Cu2SiS3 (Cmc21) | r2SCAN | volume: 17.4 A^3/atom
HfZr3C (Pm-3m) | BEEF-vdW | volume: 19.7 A^3/atom
V5Pb (Cmmm) | PET-OMat-S (machine-learned potential) | volume: 15.1 A^3/atom
BeZn3S4 (P-43m), +1.6% uniaxial strain along [001] | PBEsol | volume: 18.0 A^3/atom
AuBO2 (Fmmm) | MACE-MPA-0 (machine-learned potential) | volume: 14.5 A^3/atom
MgSc2HfN4 (P2/m), +2% [100] uniaxial strain | HISS+SOC | volume: 11.3 A^3/atom
InGaY4P6 (Cm) | MACE-MPA-0 (machine-learned potential) | volume: 26.4 A^3/atom
TiTaCN (R-3m) | r2SCAN | volume: 10.4 A^3/atom
CuAlSe2 (P42/m) | PET-OMat-S+D3(BJ) (machine-learned potential) | volume: 23.6 A^3/atom; vs experiment: CuAlSe2 (I-42d): volume 21.54 Å³/atom (diffraction)
LiGeP (R3m) | WC | volume: 18.6 A^3/atom
Al6N5P (P31m), -2.4% isotropic strain within the (0001) plane | PBEsol | volume: 11.3 A^3/atom
Ruddlesden-Popper Sr2TiO4 | vdW-DF-cx | volume: 13.6 A^3/atom; vs experiment: volume 13.58 Å³/atom (diffraction)